Simulation summary

compound; space group; case; method; average volume per atom [Å^3/atom]; lab value
NiTi2Si; P4/mmm; -; SevenNet-l3i5 (machine-learned potential); 14; -
Mg2STe; P3m1; +2.25% biaxial strain in the (0001) plane; rSCAN; 28; -
MgZn3S2Se2; Pm; -; HISS; 22; -
Li6S2Se; I4/mmm; -; r²SCAN; 16; -
IrMo; Cmmm; -; MACE-MPA-0 (machine-learned potential); 15; IrMo (Pmma): volume 14.64 Å³/atom (diffraction)
WScBe2S3O3; P1; -; PET-OMAD-S (machine-learned potential); 13; -
Cd4HgSeTe4; I-4; -2.4% uniaxial strain along [110]; Stillinger-Weber (force field); 32; -
BaHgAsH; P4/nmm; -; r²SCAN; 23; -
plumbic oxide; I41/amd; (100) in-plane biaxial strain of +1.5%; PBEsol; 16; unstrained PbO2 (P42/mnm): volume 13.88 Å³/atom (diffraction)
TaTiN2; Cmc21; -; AM05; 10; -
NaAlPH; P63mc; at 10 GPa; r²SCAN; 15; -
Ga3AlPAs3; P3m1; +2% biaxial strain in the (0001) plane; GFN1-xTB (tight binding); 24; -